DFT results

TaNbP2 (Cm) by SevenNet-l3i5 (machine-learned potential) → modulus of rigidity (Hill average) 97.78 GPa, Hill-averaged Young's modulus 252.7 GPa, Voigt-Reuss-Hill Poisson ratio ν_VRH 0.292, polycrystalline longitudinal elastic wave velocity vl 6.189 km s⁻¹, polycrystalline transverse sound velocity 3.354 km s⁻¹, elastic-constant Debye temperature TD 441.9 K
ordered GaAl0.5In0.5O3 (Cm, monoclinic) by MACE-MPA-0 (machine-learned potential) → modulus of rigidity (Hill average) 64.21 GPa, Hill-averaged Young's modulus 167.3 GPa, max. Γ phonon freq. (computed cell) 739.7 cm-1, mixing enthalpy with respect to Cm GaAlO3 and Cm GaInO3 -19.79 meV/atom, Voigt-Reuss-Hill Poisson ratio ν_VRH 0.302, polycrystalline longitudinal elastic wave velocity vl 6.478 km s⁻¹
ordered Ta0.75Nb0.25As1.5P0.5 (Cm, monoclinic) by MACE-MPA-0 (machine-learned potential) → modulus of rigidity (Hill average) 76.91 GPa, Hill-averaged Young's modulus 196.6 GPa, max. Γ phonon freq. (computed cell) 295.4 cm-1, mixing enthalpy with respect to C2/m Nb2As3P and C2/m Ta2As3P -4.297 meV/atom
CuRh3 (Pm-3m, cubic) by PBEsol → modulus of rigidity (Hill average) 108.3 GPa, Hill-averaged Young's modulus 284.7 GPa, max. Γ phonon freq. (computed cell) 234.7 cm-1, directionally averaged bare plasma frequency 6.258 eV, direction-averaged ρλ 4.798 10⁻¹⁶ Ω m², mixing energy relative to Rh and Cu in the Fm-3m structure 118.5 meV/atom
Pt6TaGeSi (P-6) by PET-OMAD-S (machine-learned potential) → modulus of rigidity (Hill average) 46.60 GPa, Hill-averaged Young's modulus 130.3 GPa, elastic stiffness c11 287.8 GPa, elastic stiffness c12 204.5 GPa, elastic stiffness c13 193.4 GPa, elastic stiffness c33 213.2 GPa
MnFe2 (Fmmm, orthorhombic) by PET-OMat-S (machine-learned potential) → modulus of rigidity (Hill average) 78.76 GPa, Hill-averaged Young's modulus 204.4 GPa, Voigt-Reuss-Hill Poisson ratio ν_VRH 0.298, polycrystalline longitudinal elastic wave velocity vl 5.770 km s⁻¹, polycrystalline transverse sound velocity 3.097 km s⁻¹, elastic-constant Debye temperature TD 459.7 K
cubic BaSnO3 (Pm-3m) by LAK → modulus of rigidity (Hill average) 101.8 GPa, Hill-averaged Young's modulus 251.2 GPa, elastic stiffness c11 280.2 GPa, elastic stiffness c12 95.18 GPa, elastic stiffness c44 108.6 GPa; vs lab value: shear modulus = 99.9 GPa (cubic, ceramic), Young's modulus = 244 GPa (powder, ultrasonic pulse-echo)
Si2Sb3AsO14 (P3, trigonal) by SevenNet-0 (machine-learned potential) → modulus of rigidity (Hill average) 22.68 GPa, Hill-averaged Young's modulus 59.22 GPa, max. Γ phonon freq. (computed cell) 945.1 cm-1, Voigt-Reuss-Hill Poisson ratio ν_VRH 0.305, polycrystalline longitudinal elastic wave velocity vl 4.469 km s⁻¹, polycrystalline transverse sound velocity 2.366 km s⁻¹